Simulation summary

| compound | space group | system | method | remark | result | experimental value |
|---|---|---|---|---|---|---|
| AlScP₂ | P3m1 | at 1 GPa | PBE | - | unit-cell parameter a 4.011 Å; c 6.651 Å; calculated density 2.399 g cm⁻³; mean NN distance 2.419 Å; minimum distance from Sc to its nearest neighbors 2.501 Å; distance from scandium to the furthest atom in its first coordination sphere 2.602 Å | - |
| Ti₂ZrHfS₈ | Pm | -2.4% biaxial strain in the (001) plane | PBEsol | - | unit-cell parameter a 6.243 Å; b lattice parameter 3.562 Å; c 10.04 Å; calculated density 4.842 g cm⁻³; mean NN distance 2.448 Å; minimum distance from S to its nearest neighbors 2.383 Å | - |
| SnNaS₂ | R3̄m | - | PBEsol | - | unit-cell parameter a 3.849 Å; c 20.27 Å; calculated density 3.941 g cm⁻³; mean NN distance 2.752 Å | a = 3.69 Å (trigonal structure) |
| powellite (calcium molybdate) | - | -1% biaxial strain in the (001) plane | r2SCAN | - | unit-cell parameter a 5.174 Å; c 11.47 Å; calculated density 4.327 g cm⁻³; mean NN distance 1.885 Å; minimum distance from O to its nearest neighbors 1.775 Å; distance from oxygen to the furthest atom in its first coordination sphere 1.775 Å | unstrained CaMoO4 (scheelite, I41/a): a = 5.226, c = 11.43 Å (298 K, X-ray diffraction); unstrained CaMoO4 (tetragonal 4/m, I41/a): density = 4255 kg/m³ (single crystal) |
| NbTaN | P4/nmm | -1% biaxial strain in the (110) plane | PBEsol | - | unit-cell parameter a 3.118 Å; c 7.832 Å; calculated density 12.56 g cm⁻³; mean NN distance 2.186 Å; minimum distance from Nb to its nearest neighbors 2.188 Å; distance from niobium to the furthest atom in its first coordination sphere 2.188 Å | - |
| GeSi₃O₈ | C2/m | at 4 GPa | PBEsol | - | unit-cell parameter a 8.438 Å; b lattice parameter 5.459 Å; c 4.232 Å; calculated density 4.854 g cm⁻³; mean NN distance 1.774 Å; minimum distance from O to its nearest neighbors 1.759 Å | - |
| Sn₃GeSi₂N₈ | Pm | +0.5% biaxial strain in the (100) plane | PBE | - | unit-cell parameter a 8.322 Å; b lattice parameter 3.223 Å; c 8.435 Å; calculated density 5.027 g cm⁻³; mean NN distance 1.855 Å; minimum distance from Sn to its nearest neighbors 1.988 Å | - |
| NbTaLi₂O₆ | R3̄ | - | PBEsol | - | unit-cell parameter a 5.157 Å; c 13.70 Å; calculated density 6.058 g cm⁻³; mean NN distance 1.979 Å | - |
| Fe₂₁WVC₆ | F4̄3m | - | PBE | - | unit-cell parameter a 10.46 Å | - |
| rhombohedral Sb | R-3m | +2.4% uniaxial strain along [0001] | PBE | - | unit-cell parameter a 4.349 Å; calculated density 6.317 g cm⁻³; mean NN distance 2.941 Å; minimum distance from Sb to its nearest neighbors 2.941 Å; distance from antimony to the furthest atom in its first coordination sphere 2.941 Å; average transverse strain -0.451 % | unstrained Sb (R-3m): a = 4.308, c = 11.274 Å; unstrained Sb (trigonal, R-3m): density = 6.62 g/cm³ (293 K) |
| Zn₃S₂Se | P3m1 | -3% biaxial strain in the (0001) plane | PBEsol | - | unit-cell parameter a 3.733 Å; c 19.28 Å; calculated density 4.842 g cm⁻³; mean NN distance 2.312 Å; minimum distance from S to its nearest neighbors 2.296 Å; distance from sulfur to the furthest atom in its first coordination sphere 2.311 Å | - |
| Nb₄Ta₃ZrN₈ | P3m1 | +0.5% biaxial strain in the (0001) plane | r2SCAN | - | unit-cell parameter a 2.999 Å; c 22.34 Å; calculated density 10.66 g cm⁻³; mean NN distance 2.211 Å; minimum distance from Nb to its nearest neighbors 2.182 Å; distance from niobium to the furthest atom in its first coordination sphere 2.237 Å | - |
| CdSeO4 | Cmcm | +1.5% uniaxial strain along [100] | PBE | - | unit-cell parameter a 5.779 Å; b lattice parameter 8.639 Å; c 7.317 Å; calculated density 4.644 g cm⁻³; mean NN distance 1.766 Å; minimum distance from Cd to its nearest neighbors 2.252 Å | - |
| Sc2AlN3 | P4/mmm | - | PBEsol | - | unit-cell parameter a 3.088 Å; c 13.02 Å; calculated density 4.253 g cm⁻³; mean NN distance 2.121 Å | - |
| ZrHfPb₂O₆ | P4/mmm | at 16 GPa | PBE | - | unit-cell parameter a 4.056 Å; c 8.114 Å; calculated density 9.703 g cm⁻³; mean NN distance 2.192 Å; minimum distance from O to its nearest neighbors 2.017 Å; distance from oxygen to the furthest atom in its first coordination sphere 2.040 Å | - |
| strontium nitride chloride | R3̄m | +1% biaxial strain in the (0001) plane | PBEsol | - | unit-cell parameter a 3.892 Å; c 20.82 Å; calculated density 4.099 g cm⁻³; mean NN distance 2.734 Å; minimum distance from Cl to its nearest neighbors 3.102 Å; distance from chlorine to the furthest atom in its first coordination sphere 3.102 Å | unstrained Sr2NCl (R-3m): a = 3.889, c = 20.898 Å (powder diffraction) |
| SnZnFe₄W₂ | R3̄m | spins ferromagnetic | PBE | - | unit-cell parameter a 4.209 Å; c 20.89 Å; calculated density 12.04 g cm⁻³; mean NN distance 2.501 Å | - |
| Mn₃CdSe₄ | P3m1 | - | PBE | - | unit-cell parameter a 4.254 Å; c 13.72 Å; calculated density 4.581 g cm⁻³; mean NN distance 2.574 Å; minimum distance from Se to its nearest neighbors 2.545 Å; distance from selenium to the furthest atom in its first coordination sphere 2.681 Å | - |
| ReTiSe₄ | P6̄m2 | at 0.5 GPa | PBE+D3(BJ) | - | unit-cell parameter a 3.388 Å; c 12.10 Å; calculated density 7.590 g cm⁻³; mean NN distance 2.531 Å; minimum distance from Re to its nearest neighbors 2.521 Å; distance from rhenium to the furthest atom in its first coordination sphere 2.521 Å | - |
| ZnAg3 | Cmmm | - | LDA | doubtful: the k-mesh, or the interpolation on it, may be too coarse | unit-cell parameter a 5.529 Å; b lattice parameter 7.957 Å; c 2.798 Å | - |
| LiMn4O8 | R-3m | - | PBEsol | - | unit-cell parameter a 5.639 Å; c 14.88 Å; calculated density 4.312 g cm⁻³; mean NN distance 1.922 Å | - |
| rutile HfO2 | P42/mnm | - | r2SCAN | - | unit-cell parameter a 4.838 Å; c 3.220 Å; calculated density 9.273 g cm⁻³; mean NN distance 2.087 Å | HfO2 (phase not stated): density = 10.108 g/cm³ (X-ray diffraction) |
| CaBaSb₄ | Pm | -2% biaxial strain in the (100) plane | PBEsol | - | unit-cell parameter a 4.838 Å; b lattice parameter 4.232 Å; c 9.082 Å; calculated density 6.085 g cm⁻³; mean NN distance 3.071 Å; minimum distance from Sb to its nearest neighbors 2.920 Å | - |
| AlInSb₂ | R3m | at 8 GPa | PBEsol | - | unit-cell parameter a 4.295 Å; c 21.07 Å; calculated density 5.704 g cm⁻³; mean NN distance 2.595 Å; ⟨d⟩ from the Sb site to its 4 NNs 2.633 Å | - |
| GaIn₃Se₃S | P3m1 | +1.5% biaxial strain in the (0001) plane | PBE+D3(BJ) | - | unit-cell parameter a 3.988 Å; c 16.15 Å; calculated density 5.099 g cm⁻³; mean NN distance 2.600 Å; minimum distance from In to its nearest neighbors 2.558 Å; distance from indium to the furthest atom in its first coordination sphere 2.790 Å | - |
| VCaCsF₇ | Cmcm | - | PBE+U | - | unit-cell parameter a 6.800 Å; b lattice parameter 11.28 Å; c 8.473 Å | - |
| CdZnSe2 | R3m | +1.5% biaxial strain in the (0001) plane | PBEsol | - | unit-cell parameter a 4.196 Å; c 20.22 Å; calculated density 5.424 g cm⁻³; mean NN distance 2.502 Å; minimum distance from Zn to its nearest neighbors 2.437 Å; distance from zinc to the furthest atom in its first coordination sphere 2.521 Å | - |
| YGe2SbTe5 | P3m1 | -1.5% biaxial strain in the (0001) plane | rev-vdW-DF2 | - | unit-cell parameter a 4.211 Å; c 17.42 Å; calculated density 6.168 g cm⁻³; mean NN distance 2.963 Å; minimum distance from Sb to its nearest neighbors 2.974 Å; distance from antimony to the furthest atom in its first coordination sphere 3.261 Å | - |
| Mo₂WNbSe₈ | Pmm2 | +3% biaxial strain in the (010) plane | PBE+D3(BJ) | - | unit-cell parameter a 3.414 Å; b lattice parameter 12.42 Å; c 5.916 Å; calculated density 7.286 g cm⁻³; mean NN distance 2.555 Å; minimum distance from W to its nearest neighbors 2.552 Å | - |
| WSnSe₄ | P2/m | - | rev-vdW-DF2 | - | unit-cell parameter a 5.802 Å; b lattice parameter 3.585 Å; c 6.924 Å; calculated density 7.141 g cm⁻³; mean NN distance 2.581 Å; cell angle beta (conventional cell) 93.11 ° | - |
| TaVO₄ | P4̄m2 | at 2.5 GPa | PBEsol | - | unit-cell parameter a 3.419 Å; c 4.973 Å; calculated density 8.452 g cm⁻³; mean NN distance 1.986 Å; ⟨d⟩ from the V site to its 8 NNs 2.137 Å | - |
| Ta₂ScYO₈ | P2 | -0.8% uniaxial strain along [010] | PBEsol | - | unit-cell parameter a 4.977 Å; b lattice parameter 5.606 Å; c 5.179 Å; calculated density 7.184 g cm⁻³; mean NN distance 1.965 Å; minimum distance from Y to its nearest neighbors 2.185 Å | - |